First-principles data

RuCoAl2 (space group P21), +3% biaxial strain in the (100) plane / LDA / V/N 12.9 Å3/atom
Al7Te10 (space group R32), +1% biaxial strain in the (10-10) plane / PBEsol / V/N 32.0 Å3/atom
SnGe2Se3 (space group P4/mmm) / r²SCAN / V/N 24.0 Å3/atom
L10-ordered MnGa, under 9 GPa / r²SCAN / V/N 12.7 Å3/atom
ZrSiO4 (space group Ima2) / rigid-ion Morse (force field) / V/N 27.0 Å3/atom [measured: ZrSiO4 (I41/amd): volume = 10.97 Å³/atom (diffraction)]
Sc2InN3 (space group P-3m1) / PBEsol / V/N 11.6 Å3/atom
4H-carborundum (space group P6₃mc) / PBEsol / V/N 10.3 Å3/atom [measured: SiC (R3m): volume = 10.35 Å³/atom (diffraction)]
CsRbMg2Cl6 (space group P-6m2) / PBE / V/N 29.1 Å3/atom
iron monosilicide (FeSi) (space group Fm3̄m) / PBEsol (remark: not the ground state) / V/N 12.7 Å3/atom
dhcp elemental silver, biaxial ε∥ = +1.2%, (0001) plane / PET-OMat-S (machine-learned potential) / V/N 18.1 Å3/atom [measured: unstrained Ag (P63/mmc): volume = 18.04 Å³/atom (diffraction)]
InGaN₂ (space group P3m1), ordered P3m1 structure with 38% unlike-atom pairs / PET-OMat-S (machine-learned potential) / V/N 13.9 Å3/atom
WMoO₆ (space group Pmn2₁), biaxial ε∥ = +1%, (010) plane / rev-vdW-DF2 / V/N 12.8 Å3/atom
Mg3CTe (space group Pm-3m) / PBEsol / V/N 17.7 Å3/atom
MgZn₅S₆ (space group Cm) / PET-OMat-S (machine-learned potential) / V/N 20.7 Å3/atom
FeCoB (space group Ima2) / MACE-MPA-0 (machine-learned potential) / V/N 8.8 Å3/atom
Nb5N6 (space group P63/mcm), +2% biaxial strain in the (11-20) plane / PET-MAD-S 1.6 (machine-learned potential) / V/N 11.5 Å3/atom [measured: unstrained Nb5N6 (P63/mcm): volume = 11.02 Å³/atom (diffraction)]
In₂Ga₃P₅ (space group R3m), under 2 GPa / PBEsol / V/N 21.6 Å3/atom
VMo₃C₂ (space group Pc), biaxial ε∥ = +1%, (001) plane / PET-OMAD-S (machine-learned potential) / V/N 11.9 Å3/atom
sigma-Ta₂Al, under 7.5 GPa / r²SCAN / V/N 16.4 Å3/atom
Y₄GaN₅ (space group R3̄m) / AM05 / V/N 13.3 Å3/atom
fluorite-type cobalt disilicide (space group Fm3̄m) / PET-OMat-S (machine-learned potential) / V/N 12.8 Å3/atom [measured: volume = 12.87 Å³/atom (diffraction)]
AuCu3-type ScGa₃ / PBE / V/N 17.5 Å3/atom [measured: volume = 17.17 Å³/atom (diffraction)]
GeSi₃O₈ (space group Cmmm), biaxial ε∥ = -1.5%, (010) plane / rigid-ion Morse (force field) / V/N 8.4 Å3/atom
Rb₂ClBr (space group P4/mmm), biaxial ε∥ = +1.5%, (001) plane / PET-OMAD-S (machine-learned potential) / V/N 32.4 Å3/atom